{"compound": "BaSrZr2O6", "space_group": "P4/mmm", "method": "GGA-PBEsol", "enthalpy of formation [eV atom⁻¹]": -3.4}
{"compound": "beta-LiAl", "method": "DFT-LDA", "enthalpy of formation [eV atom⁻¹]": -0.2, "expt.": "formation enthalpy -48.1 kJ/mol (298 K)"}
{"compound": "LaYTi2O6", "space_group": "P4/mmm", "method": "r2SCAN+rVV10", "remark": "doubtful: it includes the strain energy of another functional's geometry", "enthalpy of formation [eV atom⁻¹]": -3.4}
{"compound": "AlB3N2As2", "space_group": "Pmm2", "method": "rVV10", "enthalpy of formation [eV atom⁻¹]": 0.1}
{"compound": "In5GaN6", "space_group": "P31m", "method": "PET-OMAD-S (machine-learned potential)", "enthalpy of formation [eV atom⁻¹]": -0.1}
{"compound": "Cs2PdCl4", "space_group": "P4/mmm", "method": "GGA-PBE", "enthalpy of formation [eV atom⁻¹]": -1.5}
{"compound": "B5P3Sb2", "space_group": "R3m", "method": "r²SCAN", "enthalpy of formation [eV atom⁻¹]": 0.0}
{"compound": "ZrAg5Sn2", "space_group": "Pmm2", "method": "PET-OMAD-S (machine-learned potential)", "remark": "doubtful: it relaxed to a cell whose proportions differ from the given one's by over 8%", "enthalpy of formation [eV atom⁻¹]": -0.1}
{"compound": "CdSnSeTe", "space_group": "R3m", "method": "GGA-PBE", "enthalpy of formation [eV atom⁻¹]": -0.4}
{"compound": "CrB-type CaSi", "method": "MACE-MPA-0 (machine-learned potential)", "enthalpy of formation [eV atom⁻¹]": -0.5, "expt.": "formation enthalpy -99.21 kJ/mol (powder, 298 K, Knudsen effusion mass spectrometry and microbalance)"}
{"compound": "Zn2SbBr", "space_group": "R-3m", "method": "r²SCAN", "enthalpy of formation [eV atom⁻¹]": -0.2}
{"compound": "Hg2PCl", "space_group": "R3m", "method": "PBE+D3", "remark": "doubtful: it includes the strain energy of another functional's geometry", "enthalpy of formation [eV atom⁻¹]": -0.1}
{"compound": "Pb2SnNb3O9", "space_group": "P-3m1", "method": "GGA-PBEsol", "enthalpy of formation [eV atom⁻¹]": -2.0}
{"compound": "MoZrN2", "space_group": "P-6m2", "method": "PET-OMAD-S (machine-learned potential)", "enthalpy of formation [eV atom⁻¹]": -1.1}
{"compound": "CaCuOSe", "space_group": "Pmmm", "method": "MACE-MPA-0 (machine-learned potential)", "enthalpy of formation [eV atom⁻¹]": -1.1}
{"compound": "CaPt5", "space_group": "P6/mmm", "method": "GGA-PBE", "enthalpy of formation [eV atom⁻¹]": -0.5}